DFT results

| Formula | Symmetry | Case | Method | Remark | Result | lab value |
|---|---|---|---|---|---|---|
| BaAg2HfO4 | C2/m | - | DFT (PBEsol) | - | CBM effective mass 0.51 m_e | - |
| Ti3Ta3Al2C4 | P-3m1 | Mo substituting for Ta (6-fold site), 1 in 12 | DFT (PBEsol) | - | electronic DOS in a window of about ±0.4 eV centered on the Fermi energy 0.302 states/eV per atom | - |
| InAlTl2Se4 | I-42m, #121 | - | GW (G0W0 from PBEsol) | - | calculated E_g 1.15 eV | - |
| Hf2NiFeO6 | R3, #146 | gallium replacing hafnium (site 1 of 2), x_Ga = 25% | DFT (PBEsol) | doubtful | net μ_spin per cell 9 μ_B | - |
| InSc2YN4 (100) surface | I4/mmm, #139 | 4.6 Å thick | DFT (LDA) | - | ionization potential (IP) 3.88 eV | - |
| Zn2CdMgTe4 | P-4m2, #115 | neutral vacancy on the magnesium sublattice, 32-atom simulation cell, with respect to the elemental phases | PET-OMat-S (machine-learned potential) | - | ΔE_f 3.17 eV | - |
| Re2Ta (110) surface | I4/mmm, #139 | 11.1 Å thick | DFT (PBEsol) | - | calculated E_g 0.00 eV | - |
| Co2W2BP | Pmn21, #31 | - | MACE-MPA-0 (machine-learned potential) | - | bulk elastic modulus 331 GPa | - |
| ordered Mg0.75Zn0.25O | P4/mmm, #123 | - | DFT (PBE) | - | a-axis lattice constant 3.022 angstrom; c 8.537 angstrom | - |
| Cu3Ba2LuO6 | P4/mmm, #123 | - | DFT (r2SCAN) | - | mean atomic volume 14.5 A^3/atom | volume = 14.55 Å³/atom (diffraction) |
| BiRb3 | - | slab model of the (0001) surface, thickness ≈ 12 Å, Cs substituted for the outermost Rb | HSE03 | - | calculated E_g^dir 0.488 eV | - |
| TlRbO | P4/nmm, #129 | phosphorus replacing oxygen, 1 of 8 replaced | DFT (PBEsol) | doubtful | net μ_spin per cell 1 μ_B | - |